Calculations on Ni3Sn4 in C2/m with DFT-PBEsol yield a volume of 17.5 Å3/atom. When Ni3Sn4 (C2/m) is measured, the volume is 17.86 Å³/atom (diffraction). With PET-OMat-S (machine-learned potential), we obtain for B2 TiRh a volume of 15.0 Å3/atom. Measurements on TiRh (P4/mmm) find a volume of 14.60 Å³/atom (diffraction).